DFT results

According to PET-OMat-S (machine-learned potential), Pt<sub>2</sub>MnGa [Fm-3m] (on the lattice of Co2MnGa) (remark: without LO-TO splitting) has a highest zone-center phonon of 331 cm⁻¹. According to GFN1-xTB (tight binding), anatase TiO<sub>2</sub> (+3% biaxial strain in the (001) plane, other dimensions held) (remark: without LO-TO splitting) has a highest zone-center phonon of 465 cm⁻¹. In the lab, unstrained TiO2 (anatase, I41/amd) shows a highest zone-centre phonon of 639 cm⁻¹ (powder, Raman). At the LDA level, SnHgS<sub>2</sub> [Pm] (remark: without LO-TO splitting) shows a highest zone-center phonon of 221 cm⁻¹. At the PBEsol level, Zn<sub>4</sub>SeTe<sub>3</sub> [P3m1] (remark: without LO-TO splitting) shows a highest zone-center phonon of 221 cm⁻¹. According to PET-OMAD-S (machine-learned potential), Ca<sub>3</sub>CdO<sub>4</sub> [Cmmm] (-1.5% uniaxial strain along [100]) (remark: without LO-TO splitting) has a highest zone-center phonon of 461 cm⁻¹. According to PBE, Mg3ZnSe4 [Pm-3m] (remark: without LO-TO splitting) has a highest zone-center phonon of 214 cm⁻¹. At the SevenNet-l3i5 (machine-learned potential) level, Ba<sub>2</sub>HfVO<sub>6</sub> [P4/mmm] (remark: without LO-TO splitting) shows a highest zone-center phonon of 673 cm⁻¹. At the MACE-MPA-0 (machine-learned potential) level, Rb<sub>2</sub>WTlF<sub>6</sub> [Fm-3m] (remark: without LO-TO splitting) shows a highest zone-center phonon of 480 cm⁻¹. At the rev-vdW-DF2 level, BPS<sub>4</sub> [I222] (+1.2% biaxial strain in the (001) plane) (remark: without LO-TO splitting) shows a highest zone-center phonon of 704 cm⁻¹. According to LDA, InGaN<sub>2</sub> [P-4m2] (remark: without LO-TO splitting) has a highest zone-center phonon of 630 cm⁻¹. At the PBE level, Au<sub>2</sub>CuSn<sub>3</sub> [P6<sub>3</sub>/mcm] (remark: without LO-TO splitting) shows a highest zone-center phonon of 187 cm⁻¹. At the PET-OMAD-S (machine-learned potential) level, InGa<sub>3</sub>O<sub>6</sub> [R3] (+2.4% uniaxial strain along [0001], other dimensions held) (remark: without LO-TO splitting) shows a highest zone-center phonon of 622 cm⁻¹.